Simulation summary

## Pb2SSe (C2/m)
DFT-PBEsol results
remark: doubtful: the gap is so narrow that the bands may be crossed or inverted
calculated min. direct gap: 0.130 eV
measured: PbS0.5Se0.5 (alloy, Fm-3m): band gap = 0.33 eV (300 K)

## tungsten molybdenum rhenium sulfide (WMo2ReS8) (Pmm2), uniaxial strain ∥ [001]: +1.5%
PBE+D3(BJ) results
a: 3.128 Å
b: 12.04 Å
lattice parameter c: 5.539 Å
density ρ: 6.512 g/cm3
avg. NN distance rNN: 2.395 Å
shortest W–neighbor distance in the first coordination shell: 2.403 Å

## Si2GeO6 (C2), -1.5% uniaxial strain along [100]
DFT-PBE results
a: 8.679 Å
b: 5.014 Å
lattice parameter c: 5.592 Å
density ρ: 3.068 g/cm3
avg. NN distance rNN: 1.645 Å

## cadmium zinc selenide (CdZnSe2) (I-42d)
DFT-PBE results
C33: 65.29 GPa
C44: 28.17 GPa
VRH Poisson's ratio: 0.324
isotropic aggregate VP: 3.847 km/s
transverse acoustic velocity vT in polycrystalline form: 1.962 km/s
Debye temperature (elastic): 219.5 K